Calculations on PbNiF6 [R-3, no. 148] with DFT-r2SCAN yield a calculated bandgap energy of 1.13 eV.
With DFT-HSE06, we obtain for NdZnAsO [P4/nmm, no. 129] (remark: 4f levels left out) a calculated bandgap energy of 1.64 eV. In experiments on NdZnAsO (P4/nmm), the optical gap is 1.9 eV (roughly, at an unstated temperature, by optical measurement).
Calculations on Sr8Ga8O19 [Cm, no. 8] with DFT-HSE06 yield a calculated bandgap energy of 3.25 eV.
Calculations on Ca2Ti3O8 [C2/m, no. 12] with DD-r2SCANH yield a calculated bandgap energy of 5.29 eV.
Calculations on Ba3TeO6 [R-3, no. 148] with r2SCANh yield a calculated bandgap energy of 5.19 eV.
With DFT-HSE06, we obtain for SrAu2SiSe4 [C222_1, no. 20] a calculated bandgap energy of 1.34 eV.
Calculations on TlTaTeO6 [P312, no. 149] with DFT-HSE06 yield a calculated bandgap energy of 2.83 eV.
With DFT-HSE06, we obtain for HgCdBe2S4 [I-42m, no. 121] a calculated bandgap energy of 2.65 eV.
Calculations on RbSbTeO6 [Imma, no. 74] with DFT-HSE06 yield a calculated bandgap energy of 2.81 eV.
With DFT-HSE06, we obtain for PbGa2O4 [Ama2, no. 40] a calculated bandgap energy of 4.78 eV.
With r2SCAN+rVV10, we obtain for CuSbTe2 [Pnma, no. 62] a calculated bandgap energy of 0.43 eV.
Calculations on RbSmSe4 [P4/nbm, no. 125] with DFT-HSE06 (remark: 4f levels left out) yield a calculated bandgap energy of 1.30 eV.
Calculations on CdIn2Pb3 [Cmmm] with DFT-r2SCAN yield a calculated bandgap energy of 0.00 eV.
Calculations on LaYO2(O2) [Cm, no. 8] with DFT-HSE06 yield a calculated bandgap energy of 5.54 eV.
Calculations on CaTl3 [Pm-3m] with r2SCAN+rVV10 yield a calculated bandgap energy of 0.00 eV. In the lab, it shows a band gap of 0 eV (a metal, no gap).
With DFT-HSE06, we obtain for Ag2SnF8 [C2/m, no. 12] a calculated bandgap energy of 2.56 eV.